Simulation summary

CuVO3 (space group Cm) by DFT (PBEsol) -> computed direct band gap 1.155 eV
ZnTa2O6 (space group Imm2) by DFT (PBEsol) -> computed direct band gap 3.010 eV; vs experiment: ZnTa2O6 (Pbcn): band gap = 4.36 eV
Rb2CdF4 (space group I4/mmm), (001) surface, 13.8 Å film by TASK (remark: doubtful: the result may have an error that comes from the set-up or the analysis) -> computed direct band gap 6.669 eV
Hf2N2Se (space group P63/mmc), (11-20) surface, 5.4 Å thick by DFT (PBEsol) -> computed direct band gap 1.388 eV
Cs2SrSn2Se4 (space group C2/m) by HISS -> computed direct band gap 1.445 eV, direction-averaged hole mass mh (harmonic mean) 0.583 m₀
In3Ga3SSe5 (space group Cm), 2D sheet, 2L by HSE06+D3 -> computed direct band gap 2.146 eV
Nb3TeCl7 (space group P-3m1), 2D sheet, 2L by HSE06+D3(BJ) -> computed direct band gap 1.611 eV, direction-averaged hole mass mh (harmonic mean) 2.812 m₀
Ge3SSeTe (space group Cm), (010) surface, 7.9 Å film by hybrid DFT (HSE06) -> computed direct band gap 1.310 eV
Rb3O4F (space group I4/mmm), (110) surface, 11.4 Å film by hybrid DFT (HSE06) (remark: doubtful) -> computed direct band gap 0.252 eV
Ca3Ga2Ge4 (space group C2/m), (010) surface, 4.1 Å thick by hybrid DFT (HSE06) -> computed direct band gap 0.318 eV
GeHfO3 (space group R3m), (11-20) surface, 11.5 Å thick by WC -> computed direct band gap 2.972 eV
InGa2TeSe2 (space group Cm) by HSE12s -> computed direct band gap 1.299 eV, direction-averaged hole mass mh (harmonic mean) 0.288 m₀
K2UO4 (space group I4/mmm) by HSE12 -> computed direct band gap 4.782 eV
Rb2TlBr3 (space group Immm), (010) surface, 10.1 Å thick by HSE12 -> computed direct band gap 5.081 eV
In3Al2P5 (space group Cm), (010) surface, 8.1 Å thick by HSEsol -> computed direct band gap 2.294 eV; vs experiment: In3Al2P5 (alloy, P63mc): band gap = 2.23 eV (nanostructure, 300 K, photoluminescence)
In3Ga5Se4S4 (space group Pm), 2D sheet, 2L by N12 -> computed direct band gap 1.535 eV
Ra2TlTaO6 (space group Fm-3m) by hybrid DFT (HSE06) -> computed direct band gap 3.932 eV
ScAgP2Se6 (space group P-31c), sheet, 3 layers by HSE06+D3 (remark: doubtful: the cell may not be fully relaxed) -> computed direct band gap 2.691 eV
RbAgF2 (space group R-3m), (10-10) surface, 7.1 Å film by hybrid DFT (HSE06) -> computed direct band gap 3.579 eV
Hf2Zr2S7Se (space group Cm) by HSE06+D3(BJ) -> computed direct band gap 1.592 eV
Hg2Zn3S5 (space group Imm2), (100) surface, 7.8 Å film by DFT (r2SCAN) -> computed direct band gap 1.908 eV
AgHg2AlSe4 (space group I-42m), (100) surface, 9.0 Å thick by hybrid DFT (HSE06) -> computed direct band gap 2.126 eV
In5P4As (space group I-4), (100) surface, 18.7 Å thick by AM05 -> computed direct band gap 1.030 eV
TlInF3 (space group C2/m), (110) surface, 12.5 Å thick by DFT (PBEsol) -> computed direct band gap 2.435 eV